| crystal | symmetry | case | theory | remark | result | lab value |
|---|---|---|---|---|---|---|
| Ag2Te3S (010) surface | Cc, No. 9 | 6.0 Å film | WC | doubtful: it includes the strain energy of another functional's geometry | E_surf 0.41 J/m² | - |
| K2PbHgCl6 | R3, No. 146 | Sr_K center (site 2 of 2), 1 in 6 | optB88-vdW | - | theoretical largest eigenvalue gap in the neighborhood of the Fermi level 1.308 eV; theoretical energy of the lowest unoccupied state relative to the highest occupied state 0.038 eV | - |
| Ge2Bi2S2Te3 | R3m, No. 160 | neutral V_Te center (next to 3 Ge), 36-atom cell, from the pure elements | rVV10 | - | defect formation enthalpy ΔH_f 2.20 eV | - |
| SrGaSi (11-20) surface | P-6m2, No. 187 | 10.4 Å film | PET-OMAD-S (machine-learned potential) | - | E_surf 0.82 J/m² | - |
| Ti3TaNb2Ge4 | Amm2, No. 38 | - | OFR2 | doubtful: it includes the strain energy of another functional's geometry | formation energy per atom -0.59 eV per atom | - |
| Mg5Au3 (100) surface | I4/mcm, No. 140 | 10.6 Å film | DFT-LDA | - | average DOS within approximately ±0.2 eV of the Fermi level 0.385 states/eV per atom | - |
| In2Al5P5As2 | R3m, No. 160 | neutral P_i center, 42-atom cell | r2SCAN meta-GGA | - | largest displacement of a host atom 0.828 Å | - |
| Mg2Zn3STe4 (11-20) surface | R3m, No. 160 | 4.3 Å film | DFT (PBEsol) | - | ionisation energy 5.56 eV | - |
| SrCuBiSe3 | P-1, No. 2 | neutral Bi_Sr center, 36-atom cell, from the pure elements | HSE06 hybrid DFT | doubtful: it includes the strain energy of another functional's geometry | defect formation enthalpy ΔH_f 4.80 eV | - |
| LaCoO3 | R-3c | Y substituting for La, 1 in 8 | PET-MAD-S 1.6 (machine-learned potential) | - | energy of substitution 0.10 eV | - |
| Sr2Pt3NiAl4 | P-4m2, No. 115 | neutral V_Al center (site 2 of 3), 30-atom cell | r2SCAN meta-GGA | - | mean outward relaxation of the nearest neighbours around the defect 0.084 Å; largest displacement of a host atom 0.098 Å | - |
| Hf4VN4 (110) surface | I4/m, No. 87 | 19.5 Å film | r2SCAN+SOC | - | average DOS within approximately ±0.2 eV of the Fermi level 0.401 states/eV per atom | - |
| TiIr3 | P63/mmc | (10-10) surface, 9.5 Å film | SG4 | - | E_vac − E_F 4.35 eV | - |
| Ni5Ge (010) surface | Cmmm, No. 65 | 20.7 Å film | DFT (PBEsol) | - | theoretical bandgap 0.00 eV | - |
| rhombohedral diindium trioxide (0001) surface | - | 7.3 Å film | HLE17 | - | ionisation energy 7.96 eV | In2O3 (Ia-3): ionisation energy = 8.15 eV |
| ScTa2Al4 | I4/mmm | W substituting for Sc, 1 in 4 | DFT (PBEsol) | - | average DOS within approximately ±0.4 eV of the Fermi level 0.458 states/eV per atom | - |
| Tl2MnSiSe4 (100) surface | I-42m, No. 121 | 4.0 Å film | r2SCAN+rVV10 | not the ground state; doubtful: it includes the strain energy of another functional's geometry | E_surf 0.36 J/m² | - |
| Ti3Pd3GeSi2 | Imm2, No. 44 | - | WC | - | theoretical bandgap 0.75 eV | - |
| TaW3S2Se6 | P3m1, No. 156 | - | r2SCAN meta-GGA | - | average DOS within approximately ±0.4 eV of the Fermi level 0.191 states/eV per atom | - |
| Zr2TiSi2 | P4/mbm, No. 127 | - | DFT (PBEsol) | - | formation energy per atom -0.92 eV per atom | - |
| RuNi4Al5 | P4/mmm, No. 123 | Ga_Al center (site 3 of 3), 1 in 20 | DFT (PBEsol) | - | average DOS within approximately ±0.4 eV of the Fermi level 0.452 states/eV per atom | - |
| ZrTi3N | Pm-3m, No. 221 | neutral Ti_Zr center, 35-atom cell, from the pure elements | r2SCAN meta-GGA | - | defect formation enthalpy ΔH_f -0.26 eV | - |
| HfNb2AlC2 | P63/mmc, No. 194 | neutral V_Hf center, 48-atom cell, from the pure elements | SevenNet-0 (machine-learned potential) | - | defect formation enthalpy ΔH_f 5.58 eV | - |
| FeCo2Ni2 | R3m, No. 160 | - | r2SCAN meta-GGA | - | a 2.472 Å; lattice parameter c 30.84 Å; ρ 8.888 g/cm³; average nearest-neighbor distance ⟨d_NN⟩ 2.472 Å; separation of the closest pair of atoms 2.472 Å | - |
| SnTeS4 | C2/m, No. 12 | 2D sheet, 5 layers | rVV10 | - | ionisation energy 6.11 eV | - |
| WIrRh | - | film, in (010) orientation,, about 9 Å thick (on the ordered crystal's own axes), with Ni for the outermost Ir | HSE06 hybrid DFT | - | average DOS within approximately ±0.2 eV of the Fermi level 0.604 states/eV per atom | - |
| Ag2TlBiCl6 | R3, No. 146 | - | r2SCAN meta-GGA | - | a 7.156 Å; lattice parameter c 19.18 Å | - |
| NaGaTe2 | I-42d, No. 122 | Ge_Ga center, 1 in 8 | r2SCAN meta-GGA | - | a 7.168 Å; lattice parameter c 10.64 Å; average distance from the dopant site to its 4 nearest neighbors 2.738 Å; relative change in volume per atom 1.043 % | - |
| chalcopyrite zinc tin diarsenide | - | Sc_Sn center, 1 in 10 | HSE06 hybrid DFT | - | theoretical largest eigenvalue gap in the neighborhood of the Fermi level 0.898 eV; theoretical energy of the lowest unoccupied state relative to the highest occupied state 0.000 eV | undoped ZnSnAs2 (I-42d): band gap = 0.65 eV |
| Y4Sb3Bi | Pm-3m, No. 221 | As_Bi center, 1 in 4 | r2SCAN meta-GGA | - | energy of substitution -1.25 eV | - |
| C15 ScIr2 | Fd-3m | neutral Sc vacancy, 24-atom cell | DFT-LDA | - | average DOS within approximately ±0.4 eV of the Fermi level 0.810 states/eV per atom | - |
| Ba4Ir2O9 | P-3m1, No. 164 | S_O center (5-fold site), 1 in 18 | r2SCAN meta-GGA | - | energy of substitution 1.48 eV | - |